Task: estimate the r2SCAN+U result for rhombohedral copper beryllium chromium oxide (CuBe2CrO4) (space group R-3m, no. 166).
Answer: largest atomic moment 2.35 μB, magnetisation 0.00 T and lead of parallel spins over the best other order -99 meV per magnetic atom

Task: estimate the PBEsol result for orthorhombic vanadium antimonide (VSb) (space group Cmcm, no. 63).
Answer: largest atomic moment 1.66 μB, magnetisation 0.00 T, size of the spin polarisation at Fermi level 0.0 % and lead of parallel spins over the best other order -92 meV per magnetic atom

Task: estimate the r2SCAN result for tetragonal intermetallic ThFe8Ga4 (space group I4/mmm, no. 139).
Answer: largest atomic moment 2.76 μB, magnetisation 1.23 T, size of the spin polarisation at Fermi level 6 % and lead of parallel spins over the best other order 190 meV per magnetic atom

Task: estimate the r2SCAN result for hexagonal titanium nickel germanide (Ti8Ni9Ge2) (space group P-6m2, no. 187).
Answer: largest atomic moment 0.80 μB, magnetisation 0.00 T, size of the spin polarisation at Fermi level 0.0 % and lead of parallel spins over the best other order -7 meV per magnetic atom

Q: What does r2SCAN give for hexagonal intermetallic ThFe3Ni2 (space group P6/mmm, no. 191)?
A: The largest atomic moment is 2.73 μB, the magnetisation is 1.06 T, the size of the spin polarisation at Fermi level is 66 % and the lead of parallel spins over the best other order is 8 meV per magnetic atom.

Task: estimate the r2SCAN+U result for CdMoF6 (space group R-3) (remark: the magnetic order is undecided).
Answer: largest atomic moment 1.13 μB, magnetisation 0.20 T and lead of parallel spins over the best other order 0.0 meV per magnetic atom

Task: estimate the r2SCAN+U result for Ba7Mn2O9 (space group P-1).
Answer: largest atomic moment 4.16 μB, magnetisation 0.00 T and lead of parallel spins over the best other order -10.8 meV per magnetic atom

Q: What does r2SCAN+rVV10 give for monoclinic rubidium lead copper bromide (Rb2PbCuBr6) (space group C2/c, no. 15) (remark: the magnetic order is undecided)?
A: The largest atomic moment is 0.50 μB, the magnetisation is 0.00 T and the lead of parallel spins over the best other order is -1 meV per magnetic atom.

Q: What does r2SCAN+U give for orthorhombic potassium magnesium titanium fluoride (K3Mg2Ti2F13) (space group Amm2, no. 38)?
A: The largest atomic moment is 0.68 μB, the magnetisation is 0.00 T and the lead of parallel spins over the best other order is -21 meV per magnetic atom.

Q: What does r2SCAN+rVV10 give for KCrF3 (space group Pnma)?
A: The largest atomic moment is 3.08 μB, the magnetisation is 0.00 T and the lead of parallel spins over the best other order is -4 meV per magnetic atom.
Measurements on KCrF3 (monoclinic perovskite (I112/m), C2/m) find an ordered moment of 3.34 μB (for Cr, 10 K, neutron powder diffraction).

Task: estimate the r2SCAN result for Mn5Rh7Te2 (space group R-3m).
Answer: largest atomic moment 4.09 μB, magnetisation 1.43 T, size of the spin polarisation at Fermi level 90 % and lead of parallel spins over the best other order 13 meV per magnetic atom

Q: What does r2SCAN give for monoclinic potassium beryllium palladium fluoride (KBePdF5) (space group C2/c, no. 15)?
A: The largest atomic moment is 1.36 μB, the magnetisation is 0.00 T and the lead of parallel spins over the best other order is -34.9 meV per magnetic atom.